Computed values

We ran PBE on Bi2Mo3O12 (P21/c) (remark: it relaxed far from the starting structure) and found that its formation energy is -1.79 eV/atom.
We ran revPBE+D3 on YbCd6 (I23, cubic) and found that its formation energy is -0.20 eV/atom.
When K2PdSe10 (Pbam, orthorhombic) is calculated with vdW-DF-cx, the formation energy is -0.37 eV/atom.
We ran revPBE+D3 on NaBaP3O9 (P2_12_12_1, orthorhombic) and found that its formation energy is -2.37 eV/atom.
When RbPb2Cl5 (P21/c) is calculated with BEEF-vdW, the formation energy is -1.56 eV/atom.
We ran r²SCAN+D4 on KPb2Cl5 (P2_1/c, monoclinic) (remark: it relaxed far from the starting structure) and found that its formation energy is -1.67 eV/atom.
We ran optB86b-vdW on gamma-Ni31Si12 and found that its formation energy is -0.48 eV/atom. In the lab, it shows a formation enthalpy of -1850 kJ/mol.
We ran rVV10 on K3SbS4 (Cmc21) and found that its formation energy is -0.97 eV/atom.
We ran RPBE on Sr4V2O4(Se2O5)(SeO3)4 (Fdd2, orthorhombic) (remark: it relaxed far from the starting structure) and found that its formation energy is -1.65 eV/atom.
We ran rev-vdW-DF2 on B2 TlBr and found that its formation energy is -0.85 eV/atom. In the lab, it shows a formation enthalpy of -41.4 kcal/mol (single crystal, 298 K).
When antifluorite K2S is calculated with revPBE+D3, the formation energy is -1.17 eV/atom. Experimentally, it has a formation enthalpy of -380.6 kJ/mol (powder, 298.15 K, National Bureau of Standards selected value from evaluated thermochemical measurements).
When farringtonite (Mg3(PO4)2) is calculated with PET-OMATPES (a learned potential that was trained on r²SCAN), at its own relaxed structure and not DFT's, the formation energy is -2.85 eV/atom. Measurements on Mg3(PO4)2 (P21/c) find a formation enthalpy of -3780 kJ/mol (powder, 298 K, tabulated thermochemical value).
We ran vdW-DF3-opt2 on B1 ZrN and found that its formation energy is -1.98 eV/atom. Experiment gives it a formation enthalpy of -366 kJ/mol, or -1.9 eV/atom (cubic).
We ran PBE on YIG (Y3Fe5O12) and found that its formation energy is -2.17 eV/atom. Experiment gives it a formation enthalpy of -4980 kJ/mol (cubic garnet, powder, 298 K, oxide melt drop solution calorimetry).
We ran PET-MAD (a learned potential that was trained on r²SCAN), at its own relaxed structure and not DFT's on Hf3Si2 (P4/mbm) and found that its formation energy is -0.85 eV/atom.
We ran rev-vdW-DF2 on Pb2Nb2O3(SeO3)4 (C2/c, monoclinic) and found that its formation energy is -1.55 eV/atom.
When Cs3Bi2Br9 (P-3m1) is calculated with optB86b-vdW, the formation energy is -1.29 eV/atom.
When B1 NaCl is calculated with LAK, the formation energy is -2.19 eV/atom. In the lab, NaCl (Fm-3m) shows a formation enthalpy of -411.3 kJ/mol, or -2.131 eV/atom (cubic, 298 K).
When α-ThC2 (C2/c, monoclinic) is calculated with vdW-DF2, the formation energy is -0.41 eV/atom. Experiment gives it a formation enthalpy of -117.2 kJ/mol (monoclinic, 298 K).
When MnPSe3 (R-3, rhombohedral) is calculated with PBE+U, the formation energy is -0.46 eV/atom.
When CsGdHgSe3 (Cmcm, orthorhombic) is calculated with r²SCAN+D4, the formation energy is -1.44 eV/atom.
We ran LAK on B2 TiNi and found that its formation energy is -0.31 eV/atom. Measurements on TiNi (Pm-3m) find a formation enthalpy of -0.345 eV/atom (CsCl type, 298 K).
When USi2 (I4_1/amd, tetragonal) is calculated with revPBE+D3, the formation energy is -0.41 eV/atom. In the lab, USi2 (I41/amd) shows a formation enthalpy of -128.1 kJ/mol (tellurium reaction calorimetry).
When L12 PdCu3 (Pm-3m) is calculated with OFR2, the formation energy is -0.10 eV/atom.
When berthierite (FeSb2S4) is calculated with vdW-DF3-opt2, the formation energy is -0.32 eV/atom. In experiments on it, the formation enthalpy is -256.2 kJ/mol (298.15 K, critical compilation of equilibrium and calorimetric data).
When anti-NiAs-type CrH is calculated with PBEsol, the formation energy is -0.12 eV/atom. In the lab, CrH (P63/mmc) shows a formation enthalpy of -6 kJ/mol (298 to 423 K).
When SnF4 (I4/mmm, tetragonal) is calculated with r²SCAN+D3, the formation energy is -2.65 eV/atom. Experimentally, SnF4 (I4/mmm) has a formation enthalpy of -2.463 eV/atom (298.15 K).
We ran BLYP on double perovskite Sr2YTaO6 and found that its formation energy is -3.34 eV/atom.
We ran MS2 on wakefieldite (YVO4) and found that its formation energy is -3.12 eV/atom.
We ran PBE+D3 on alpha-Ti3AlC2 and found that its formation energy is -0.80 eV/atom.
We ran SCAN on jadarite (NaLiHSiB3O8) and found that its formation energy is -2.54 eV/atom.
When Eu3In2P4 (Pnnm, orthorhombic) is calculated with r²SCANh, the formation energy is -1.05 eV/atom.